DFT results

At the PET-OMAD-S (machine-learned potential) level, SnHfO₄ [Pmn2₁] (+2% uniaxial strain along [001]) shows an average volume per atom of 12.3 A^3/atom.
According to GGA-PBEsol, PbSr₂O₂S₂ [C2/m] has a bulk modulus B of 59 GPa.
According to BEEF-vdW, ZnCd₂Mg₃S₆ [P-4m2] has a bulk modulus B of 55 GPa.
According to GGA-PBEsol, CoIrOs₄Si₂ [P-4m2] has a stiffness matrix element C33 of 491.1 GPa, a stiffness matrix element C44 of 140.9 GPa, a Poisson's ratio (Hill) of 0.348, a longitudinal sound speed in the polycrystalline material of 5.404 km/s, a transverse wave speed cT in a polycrystalline solid of 2.609 km/s and a ΘD (elastic) of 370.7 K.
At the BEEF-vdW level, Ru₃Cr [Pm-3m] shows a formation enthalpy of 0.10 eV/atom.
At the TASK level, Ti2GaN [P63/mmc] (+0.75% uniaxial strain along [0001]) shows an electronic density of states near the Fermi level (within about 0.2 eV) of 0.371 states/eV per atom.
At the HSE level, CuLi₃F₆ [R3] shows a formation enthalpy of -2.48 eV/atom.
According to RS-DDH, BaBiSbB2O7 [R3] has a computed direct band gap of 4.700 eV.
At the MS-B86bl level, Ti4W5 [P-3m1] shows an electronic density of states near the Fermi level (within about 0.2 eV) of 1.297 states/eV per atom.
At the PET-OMAD-S (machine-learned potential) level, CsKMgPb [Ama2] shows a bulk modulus B of 11 GPa.
According to r²SCAN, Pt₃Ti [Pmmn] (on the lattice of TiAu3) has a mean nearest-neighbour (NN) spacing of 2.799 Å and a mean bond length between the Pt site and its 12 nearest neighbours of 2.884 Å.
According to GGA-PBEsol, Co₄FeW₃ [I4/mmm] has an electronic density of states near the Fermi level (within about 0.4 eV) of 0.855 states/eV per atom, a G_Hill of 137.8 GPa, a polycrystalline Young's modulus (Hill) of 356.9 GPa, a highest phonon frequency at q = 0 for the cell used in the calculation of 271.3 cm^-1, a maximum local spin moment of 1.849 μ_B and a Poisson's ratio (Hill) of 0.295.
At the r²SCAN level, GaBiTeO₆ [P312] shows a me* of 0.49 m0.
At the PET-OMat-S+D3(BJ) (machine-learned potential) level, MgCu2HfTe4 [I-42m] (remark: without LO-TO splitting) shows a highest-frequency Γ mode without LO–TO splitting of 258 cm^-1.
At the GGA-PBEsol level, dichromium boride [I4/mcm] (-1% biaxial strain in the (001) plane) shows a computed band gap Eg of 0.00 eV. Experimentally, unstrained Cr2B (tetragonal, I4/mcm) has a band gap of 0 eV (metallic, no gap).
According to r²SCAN+D3(BJ), C4H5BrN2O [P-1] (at 1 GPa) has a hole eff. mass (directional harmonic avg.) of 2.836 m0.
At the HISS level, Co₄VHf₃ [P4/mmm] (+2% biaxial strain in the (001) plane) shows an electronic density of states near the Fermi level (within about 0.2 eV) of 0.244 states/eV per atom, an electron spin polarization in an energy window around EF of 67.91 % and a maximum local spin moment of 1.685 μ_B.
According to MACE-MPA-0 (machine-learned potential), Rh₆VNb [P-6m2] has a G_Hill of 108.9 GPa, a polycrystalline Young's modulus (Hill) of 286.0 GPa, a stiffness matrix element C11 of 440.4 GPa, a stiffness matrix element C12 of 170.8 GPa, a stiffness matrix element C13 of 164.0 GPa and a stiffness matrix element C33 of 416.3 GPa.
At the HSE level, Na2MgSnS4 [I-42m] shows a computed direct band gap of 3.539 eV and a hole eff. mass (directional harmonic avg.) of 0.791 m0.
At the PET-OMat-S (machine-learned potential) level, rubidium calcium hydride [Pm-3m] (+1.6% biaxial strain in the (001) plane) shows an average volume per atom of 19.2 A^3/atom. As measured, unstrained RbCaH3 (Pm-3m) has a volume of 18.80 Å³/atom (diffraction).
At the r²SCAN level, TiSc₃O [Pm-3m] (remark: not the ground state) shows an average volume per atom of 17.9 A^3/atom.
According to r²SCAN, YIn2BiTe4 [P2/m] has a computed band gap Eg of 0.00 eV.
According to QSGW, ilmenite-type lithium niobate [R-3] (+2.25% uniaxial strain along [1-100]) has a computed direct band gap of 6.901 eV. In experiments on unstrained LiNbO3 (R3c), the smallest direct gap is 3.9 eV (single crystal, 298 K, direct transition).
According to CHGNet 0.3.0 (machine-learned potential), rutile MgF2 [P42/mnm] (+3% biaxial strain in the (110) plane, other dimensions held) has a total energy per atom referenced to zero strain of 12.32 meV per atom and an average in-plane normal stress (+ tensile, − compressive) of 5.466 GPa.